| Compound | Symmetry | System | Method | Remark | Result | experiment |
|---|---|---|---|---|---|---|
| SrSi2 | P4332 | - | DFT-PBEsol | - | length of lattice vector a 6.492 Å; theoretical density 3.490 g/cm3; mean NN distance 2.662 Å; minimum nearest-neighbour distance for Sr 3.232 Å | a = 6.535 Å (diffraction), density = 3.35 g/cm³ (cubic) |
| PdRuGe | P63/mmc | - | DFT (LDA) | - | calculated band gap Eg 0.0 eV | - |
| cubic antiperovskite Ba₃NBi | - | - | revTPSS | - | mean atomic volume 35 Å³ per atom | - |
| In₂AlN₃ | Immm, No. 71 | - | DFT-PBEsol | - | mean atomic volume 11 Å³ per atom | - |
| CuBiSeCl₂ | Cmcm, No. 63 | - | r²SCAN+D3(BJ) | - | mean atomic volume 23 Å³ per atom | - |
| Ti₂Ir₃Pt₃B₂ | P4mm, No. 99 | at p = 6 GPa | DFT-PBE | - | mean atomic volume 14 Å³ per atom | - |
| rhombohedral V₂O₃ | - | sheared by +3% between the [0001] and [1-100] axes | CHGNet 0.3.0 (machine-learned potential) | doubtful: it relaxed to a cell whose proportions differ from the given one's by over 8% | strain energy per atom 0.571 meV per atom; shearing stress (τ) 0.671 GPa | - |
| Hf₂N | P4₂/mnm, No. 136 | (001)-plane biaxial strain: +2%, cell clamped out of plane | DFT-PBE | - | near-Fermi-level density of states (DOS, window half-width ≈ 0.2 eV) 0.418 states/eV per atom | - |